Computed values

## rhombohedral Sr₂NaKBr₆ [#146]
DFT-PBEsol results
C13: 14.79 GPa
C33: 22.68 GPa
C44: 7.88 GPa
isotropic Poisson ratio (VRH): 0.353
longitudinal sound velocity v_l (polycrystalline): 2.824 km s⁻¹
transverse sound velocity v_t of the polycrystalline aggregate: 1.347 km s⁻¹

## hexagonal ZnLaSi [#187], (0001) biaxial strain, ε = +2%
DFT-PBEsol results
cell volume per atom: 22.3 Å^3/atom

## monoclinic Ga₂AgS₃I [#8]
MACE-MPA-0+D3(BJ) (machine-learned potential) results
Hill shear modulus: 17.69 GPa
Young's modulus (Voigt–Reuss–Hill average): 46.66 GPa
isotropic Poisson ratio (VRH): 0.319
longitudinal sound velocity v_l (polycrystalline): 3.808 km s⁻¹
transverse sound velocity v_t of the polycrystalline aggregate: 1.965 km s⁻¹
Debye temperature from elastic constants: 226.0 K

## Hf3S2Se3Te [P3m1], -2.4% biaxial strain in the (0001) plane
rVV10 results
cell volume per atom: 24.7 Å^3/atom

## rhombohedral Ga₃In₂N₅ [#160]
PET-OMAD-S (machine-learned potential) results
Hill shear modulus: 71.20 GPa
Young's modulus (Voigt–Reuss–Hill average): 185.1 GPa
C11: 261.1 GPa
C12: 100.3 GPa
C13: 85.96 GPa
C33: 321.9 GPa

## NbZr2C [Cmcm], +1% biaxial strain in the (010) plane
DFT-PBEsol results
cell volume per atom: 16.4 Å^3/atom

## trigonal Al₂BP₃ [#156], (0001) biaxial strain, ε = -0.5%
DFT-PBEsol results
cell volume per atom: 17.3 Å^3/atom

## moganite (SiO₂) [#15]
BKS (force field) results
remark: doubtful
cell volume per atom: 12.1 Å^3/atom
measured: volume 12.67 Å³/atom (298 K, diffraction)

## orthorhombic LaSrSi₂ [#63]
DFT-HSE06 results
computed band gap: 0.00 eV

## cubic VTl₃S₄ [#217]
vdW-DF2 results
formation energy from the elements: -0.86 eV atom⁻¹

## monoclinic TaLu₂KO₆ [#12]
DFT-PBEsol results
ε(0): 16.6

## trigonal ZnSrLiF₆ [#149], (0001) biaxial strain, ε = +1.5%
DFT-HSE06 results
lowest zone-center optical phonon frequency (negative if imaginary): -376.9 cm^-1

## hexagonal Ag₂Mg₃Sr [#191]
DFT-r2SCAN results
e-ph resistivity at 300 K (I ∥ ab): 13.36 μΩ cm
phonon contribution to the c-axis resistivity at 300 K: 7.242 μΩ cm
λ_e-ph: 0.347
electron mean free path at 300 K: 12.52 nm

## rhombohedral Ga₂AuLa [#166]
AM05 results
density of states within about 0.2 eV of the Fermi energy: 0.477 states/eV per atom
average electron speed at the Fermi level: 5.401 10⁵ m/s

## orthorhombic WP, +1% axial strain in the [100] direction
DFT-PBEsol results
density of states within about 0.2 eV of the Fermi energy: 0.410 states/eV per atom
energy relative to the unstrained structure: 1.228 meV/atom
longitudinal stress in uniaxial tension (+) or compression (−): 2.535 GPa

## tetragonal MgBa₃N₂O [#123]
PBE0 results
computed E_g^dir: 1.536 eV

## orthorhombic LaCN₂F [#63]
DFT-PBEsol results
ε(0): 15.3

## tetragonal Ir₃Zr₂Mg [#123]
DFT-HSE06 results
density of states within about 0.2 eV of the Fermi energy: 0.413 states/eV per atom

## wurtzite SiC, shear strain of +4.5% between the [11̄00] and [112̄0] directions
DD-r2SCANH results
computed E_g^dir: 5.269 eV
measured: unstrained SiC (cubic, F-43m): smallest direct gap 6.0 eV (300 K)

## tetragonal PtCoSi₄ [#123], at a pressure of 9 GPa
DFT-HSE06 results
computed band gap: 0.00 eV

## Cd3Hg3S4Te2 [P3m1]
Stillinger-Weber (force field) results
Hill shear modulus: 23.79 GPa
Young's modulus (Voigt–Reuss–Hill average): 62.20 GPa
C11: 82.32 GPa
C12: 36.16 GPa
C13: 37.72 GPa
C33: 98.44 GPa

## Na3Tl2InO6 [C2/m]
DFT-PBEsol results
computed E_g^dir: 1.038 eV

## orthorhombic In₂GaAlZn₄Ba₂ [#38]
PET-MAD-S 1.6 (machine-learned potential) results
Hill shear modulus: 14.88 GPa
Young's modulus (Voigt–Reuss–Hill average): 40.17 GPa
isotropic Poisson ratio (VRH): 0.350
longitudinal sound velocity v_l (polycrystalline): 3.276 km s⁻¹
transverse sound velocity v_t of the polycrystalline aggregate: 1.573 km s⁻¹
Debye temperature from elastic constants: 183.0 K

## rhombohedral In₅PAsSb₃ [#160]
DFT-r2SCAN results
cell volume per atom: 31.9 Å^3/atom

## wurtzite CdSe [P63mc], at 6 GPa
HSE06@PBE results
computed E_g^dir: 1.627 eV
measured: CdSe (hexagonal, P63mc) at ambient pressure: band gap 1.74 eV

## monoclinic In₃ZrHf₂Mg₆ [#12], at a pressure of 8 GPa
MACE-MPA-0 (machine-learned potential) results
lowest zone-center optical phonon frequency (negative if imaginary): 76.38 cm^-1

## BaPtAl3 [I4mm]
DFT-HSE06 results
remark: without LO-TO splitting
highest-frequency Γ mode without LO–TO splitting: 265 cm^-1

## tetragonal KLiSTe₄ [#82]
DFT-r2SCAN results
conduction-band effective mass: 0.57 m_0

## RbIrS2 [P-3m1]
DFT-PBEsol results
remark: without LO-TO splitting
highest-frequency Γ mode without LO–TO splitting: 343 cm^-1

## trigonal Al₂CaC₂ [#164]
DFT-PBEsol results
remark: without LO-TO splitting
highest-frequency Γ mode without LO–TO splitting: 594 cm^-1

## cubic Rh₃Sc [#221]
DFT-r2SCAN results
remark: without LO-TO splitting
highest-frequency Γ mode without LO–TO splitting: 239 cm^-1

## trigonal CoFeRe [#156]
DFT-HSE06 results
remark: doubtful
formation energy from the elements: 0.09 eV atom⁻¹